First-principles data

MACE-MPA-0 (machine-learned potential) run on orthorhombic Fe5Co6Pb (Immm) finished: bulk modulus B0 = 192 GPa
vdW-DF3-opt1 run on NaCl-type YS finished: bulk modulus B0 = 103 GPa [experiment: bulk modulus 96.95 GPa (single crystal, from ultrasonic single-crystal elastic constants)]
MACE-MPA-0 (machine-learned potential) run on orthorhombic VRhCoPt (Pmmm) finished: bulk modulus B0 = 249 GPa
r2SCAN run on rhombohedral Ti3Co4Rh (R-3m) finished: bulk modulus B0 = 211 GPa
PBEsol run on orthorhombic HfTa2Cu3Zn6 (Cmm2) finished: bulk modulus B0 = 135 GPa
r2SCAN run on tetragonal Ti2MoPd (P4/mmm) finished: bulk modulus B0 = 173 GPa
SevenNet-0 (machine-learned potential) run on cubic Sc3Sn (Pm-3m) finished: bulk modulus B0 = 69 GPa
PET-MAD-S 1.6 (machine-learned potential) run on trigonal Cd2Be6S5Te3 (P3m1) finished: bulk modulus B0 = 64 GPa
PET-OMat-S (machine-learned potential) run on trigonal RuCo4Ni5 (P3m1) finished: bulk modulus B0 = 191 GPa
SevenNet-0 (machine-learned potential) run on trigonal PbHg2SeTe2 (P3m1) finished: bulk modulus B0 = 30 GPa
r2SCAN run on B1 RbCl finished: bulk modulus B0 = 17 GPa [experiment: bulk modulus 15.58 GPa (298 K, isothermal)]
HSE06 run on orthorhombic La2Ti2HfZrPt4 (C222) finished: bulk modulus B0 = 125 GPa
HSE06 run on trigonal CsRbZnFeH6 (P3m1) finished: bulk modulus B0 = 27 GPa
PBEsol run on orthorhombic CrPO4 (Cmcm), at 15 GPa finished: bulk modulus B0 = 191 GPa
r2SCAN run on orthorhombic TaVW6 (Cmmm) finished: bulk modulus B0 = 289 GPa
PBEsol run on MgTiCdGa (Pmmm), on the lattice of MgTiZnGa finished: bulk modulus B0 = 134 GPa